formula  symmetry  case  functional  remark  result  measured
MgAu  P4/nmm  -  DFT-r2SCAN  -  ρ0λ within the basal plane 9.113 10⁻¹⁶ Ω m²; c-axis resistivity–mean free path product 11.22 10⁻¹⁶ Ω m²  -
Ba2N  R-3m  +2% biaxial strain in the (0001) plane  DFT-PBEsol  -  cell volume per atom 34.4 Å³ per atom  unstrained Ba2N (R-3m): volume 35.03 Å³/atom (293 K, diffraction)
alpha-quartz silicon dioxide  #152  (0001) in-plane biaxial strain of +1.5%  HSE06@PBE  -  theoretical direct band gap 7.902 eV  unstrained SiO2 (P42/mnm): optical gap 8.75 eV (single crystal, 290 K, optical absorption threshold)
rhombohedral Ni3 O2  #166  -  DFT-PBE  -  cell volume per atom 11.5 Å³ per atom  -
B2 PdCu  Pm-3m  +1.2% biaxial strain in the (001) plane  DFT-PBEsol  without LO-TO splitting  ω_max(Γ) 223 1/cm  -
orthorhombic O4 Si1 Sn1  #65  -  DFT-r2SCAN  -  ΔEf -2.30 eV per atom  -
cubic C1 In1 Sc3  #221  in the unit cell of Ti3InC  DFT-PBEsol  -  aggregate compressional wave velocity VP 8.326 km s⁻¹; polycrystalline shear wave velocity 4.818 km s⁻¹; Debye temperature from elastic constants 648.3 K  -
3C-SiC  F-43m  -  PBE+D3  doubtful  cell volume per atom 10.3 Å³ per atom  volume 10.35 Å³/atom (diffraction)